Calculated properties

Within MACE-MPA-0 (machine-learned potential), FeCoNi2 [Pmma] is found to have a lowest zone-center optical phonon frequency (negative if imaginary) of 129.2 1/cm.
Within DFT-r2SCAN, HfTiO4 [P21/m] is found to have a lowest zone-center optical phonon frequency (negative if imaginary) of 16.01 1/cm, an average ε∞ of 3.345 and a mean long-wavelength refractive index of 1.829. In the lab, HfTiO4 (orthorhombic, Pbcn) shows a refractive index of 2.08 (film, at 550 nm, as deposited, XPS Hf:Ti 0.48:0.52).
tetragonal CuIn5Se8 [P-42m] (-2% biaxial strain in the (001) plane) was studied in DFT-PBEsol, where its strain along the (001) plane normal equals 2.101 %.
orthorhombic VTiGe2 [Cmmm] was studied in DFT-PBE, where its DOS within ~0.2 eV of EF equals 0.714 states/eV per atom and its average vF equals 3.049 10⁵ m/s.
α-quartz silica [P3_221] was studied in PBE0@PBE, where its computed band gap equals 8.44 eV. In the lab, it shows a band gap of 9.0 eV (quartz, approximate).
tetragonal Ba2ZrTiO6 [P4mm] (-2% uniaxial strain along [100]) was studied in PET-MAD-S 1.6 (machine-learned potential), where its lowest zone-center optical phonon frequency (negative if imaginary) equals 93.42 1/cm.
Within DFT-PBEsol, tetragonal AgGaSn [I4mm] (+2% biaxial strain in the (001) plane) is found to have a strain along the (001) plane normal of -3.035 %.
Within DFT-PBEsol, rhombohedral Au4GaPb [R3] (at 3 GPa) is found to have a relative change in volume ΔV/V0 of -2.951 %.
GeSiO4 [P63] was studied in DFT-r2SCAN, where its electron band mass equals 0.54 m_e.
tetragonal Sn2HfZrO6 [P4mm] was studied in DFT-r2SCAN, where its cell volume per atom equals 14.2 Å3/atom.
Within DFT-PBEsol, monoclinic HfTaTiSi6 [P2] is found to have a Ti-site bond length averaged over the 10 nearest neighbours of 2.697 Å.
hcp Ta [P63/mmc] was studied in PW91, where its DOS within ~0.2 eV of EF equals 1.290 states/eV per atom and its average vF equals 4.944 10⁵ m/s.
monoclinic HfTiBr8 [P2] was studied in PBE+D3(BJ), where its formation energy equals -1.52 eV per atom.
Within DFT (LDA), PbSe [F-43m] is found to have a formation energy of -0.22 eV per atom. As measured, PbSe (Fm-3m) has a formation enthalpy of -99.5 kJ/mol (298.15 K, recalculated from 473-573 K data, electrochemical cell).
Within HSE06@PBE, orthorhombic tungsten difluoride dioxide (WO2F2) [Pmc2_1] (-1% biaxial strain in the (100) plane) is found to have a computed Eg^dir of 4.539 eV.
1T-platinum diselenide was studied in r2SCAN+rVV10 (remark: doubtful: it relaxed to a cell whose proportions differ from the given one's by over 8%), where its cell volume per atom equals 21.2 Å3/atom. Experimentally, PtSe2 (P-3m1) has a volume of 20.18 Å³/atom (diffraction).
trigonal SiSn [P-3m1] was studied in DFT-PBE, where its ρ_calc equals 4.425 g cm⁻³, its nearest-neighbor distance averaged over all atoms equals 2.567 Å, its a equals 4.208 Å, its c lattice constant equals 7.184 Å and its Sn-site bond length averaged over the 4 nearest neighbours equals 2.724 Å.
Within DFT-PBEsol, trigonal Ga2AlN3 [P3m1] is found to have a cell volume per atom of 11.1 Å3/atom.
Within DFT (LDA), cubic bismuth antimonide (BiSb) [F-43m] is found to have a cell volume per atom of 42.5 Å3/atom.
trigonal Ga3PAs2 [P3m1] (+0.75% biaxial strain in the (0001) plane) was studied in DFT-PBE (remark: without LO-TO splitting), where its highest Γ-point phonon frequency equals 340 1/cm.
Within DFT (LDA), hexagonal Na2AlBC2 [P-6m2] (at 6 GPa) is found to have a cell volume per atom of 11.0 Å3/atom.
ZrPtSe4 [P2/c] (+1% biaxial strain in the (100) plane) was studied in PBE+D3(BJ), where its computed band gap equals 0.23 eV.
Within DFT-PBE, rhombohedral Pt2Cu3 [R-3m] (-1% biaxial strain in the (11-20) plane) is found to have a DOS within ~0.2 eV of EF of 0.481 states/eV per atom and an E(ε) − E(0) of 3.624 meV per atom.
Within PET-OMat-S (machine-learned potential), W3Mn [R-3m] is found to have a cell volume per atom of 15.2 Å3/atom.
Within PBE+D3(BJ), hexagonal LaVSe2Te2 [P-6m2] is found to have a ρ_calc of 6.130 g cm⁻³, a nearest-neighbor distance averaged over all atoms of 2.861 Å, an a of 4.010 Å, a c lattice constant of 11.73 Å and a La-site bond length averaged over the 6 nearest neighbours of 2.960 Å.
MoSeTe [P63mc] was studied in PW91, where its computed Eg^dir equals 1.282 eV.
An atomically thin sheet of RuPd4AlI2 was studied in DFT-PBE, where its a equals 3.965 Å, its nearest-neighbor distance averaged over all atoms equals 2.727 Å, its vertical height h between the lowest and highest atoms equals 7.691 Å, its shortest center-to-vertex distance in the Ru coordination polyhedron equals 2.692 Å and its first-shell Ru bond distance (max.) equals 2.804 Å.
lonsdaleite silicon (+3% biaxial strain in the (0001) plane) was studied in DFT (LDA) (remark: doubtful: the gap is so narrow that the bands may be inverted), where its electron band mass equals 0.28 m_e. In the lab, unstrained Si (Fd-3m) shows an electron mass of 0.26 mₑ (a conductivity mass).
Within MACE-MPA-0 (machine-learned potential), RhO2 [Fm-3m] is found to have a cell volume per atom of 9.6 Å3/atom.
monoclinic Li2Na3Ag3Se4 [Cm] was studied in MACE-MPA-0 (machine-learned potential) (remark: without LO-TO splitting), where its highest Γ-point phonon frequency equals 249 1/cm.
cubic indium nitride (InN) [F-43m] was studied in DFT (LDA), where its E − EWZ equals 10.91 meV per atom, its Voigt–Reuss–Hill shear modulus equals 55.34 GPa, its VRH Young's modulus equals 147.2 GPa, its VRH Poisson's ratio equals 0.330, its hardness (Vickers, empirical estimate) equals 8.357 GPa and its longitudinal sound velocity vl (polycrystalline) equals 5.583 km s⁻¹. In the lab, InN (P63mc) shows a Vickers hardness of 11.2 GPa.
An atomically thin sheet of Mo2ReS3Se3 (-1.5% biaxial strain in its plane) was studied in DFT-r2SCAN, where its computed band gap equals 0.00 eV.